With WC, we obtain for a two-dimensional (2D) nanosheet of NbWTe₄ a vacuum work function of 5.03 eV. With GGA-PBEsol, we obtain for ordered Mg₀.₅Zn₀.₅O (Cm) (+2% biaxial strain in the (010) plane, other dimensions held) a mean nearest-neighbour distance of 1.994 Å, a min. O–1NN distance of 1.984 Å and a distance from oxygen to the furthest atom in its first coordination sphere of 2.017 Å. Calculations on YAl₇N₈ (P4/mmm) with PET-OMAD-S (machine-learned potential) yield an atomic volume of 9.3 Å³ per atom. Experimentally, WO3 (phase not stated) has a Debye temperature of 380 K (1 to 55 K, calorimetric, heat capacity). With GGA-PBE, we obtain for α-tungstic oxide (P4/nmm) a stiffness matrix element C33 of 165.1 GPa, a stiffness matrix element C44 of 56.73 GPa, a VRH Poisson's ratio of 0.256, a longitudinal wave speed c_L in a polycrystal of 6.422 km s⁻¹, an isotropic aggregate V_S of 3.679 km s⁻¹ and an elastic Debye temperature θ_D of 500.9 K. Calculations on ordered Mg₀.₇₅Zn₀.₂₅O (Cmmm) (-3% biaxial strain in the (001) plane) with PBEsol+D3(BJ) (remark: without LO-TO splitting) yield a highest Γ-point phonon frequency of 610 cm-1. With GGA-PBEsol, we obtain for ScCuSTe (Pmm2) (-3% uniaxial strain along [001]) an atomic volume of 20.4 Å³ per atom. In the lab, GeO2 (rutile, P42/mnm) shows a band gap of 4.68 eV (10 K, optical absorption). With GGA-PBEsol, we obtain for α-cristobalite germanium oxide a theoretical E_g^dir of 3.376 eV. Calculations on HgSiSb₂ (R3m) (at 3 GPa) with GGA-PBE yield a relative change in volume ΔV/V_0 of -6.052 %.